HfNbB4 [Cmcm, No. 63]
functional: DFT-r2SCAN
modulus of rigidity: 232 GPa
Young's modulus E: 543 GPa
experiment: Nb0.5Hf0.5B2 (alloy, P6/mmm): Young's modulus = 586 GPa (97.4% dense, micro-indentation at 3 N)

KBa3Ga5Se10Cl2 [P1, No. 1]
functional: r2SCAN+rVV10
calculated bandgap: 2.9 eV

LiAgBeGeS4 [Pc, No. 7]
functional: DFT-HSE06
enthalpy of formation: -0.8 eV/atom

CsSr4N8 [Fmmm, No. 69]
functional: r2SCAN+rVV10
theoretical density: 4.05 g/cm³
energy above the convex hull of competing phases: 50 meV per atom
cohesive energy of the solid: 4.23 eV/atom
total DOS at the Fermi energy: 0.16 per eV per atom

Cs2BiInS4 [P2/c], (121) surface
functional: r2SCAN+rVV10
valence band maximum below the vacuum level: 4.3 eV

ordered BeSe0.75S0.25 [I-42m, No. 121]
functional: DFT-HSE06
calculated smallest valence-to-conduction band separation at the same k-point: 3.56 eV
calculated energy gap including spin-orbit interaction: 3.33 eV
theoretical density: 3.88 g/cm³
energy above the convex hull of competing phases: 9 meV per atom

GeSiTe2 [P63mc]
functional: DFT-r2SCAN
theoretical density: 5.20 g/cm³
energy above the convex hull of competing phases: 114 meV per atom
cohesive energy of the solid: 3.25 eV/atom
total DOS at the Fermi energy: 0.04 per eV per atom

Al4Si33C36 [P3m1, No. 156]
functional: DD-r2SCANH
calculated bandgap: 2.9 eV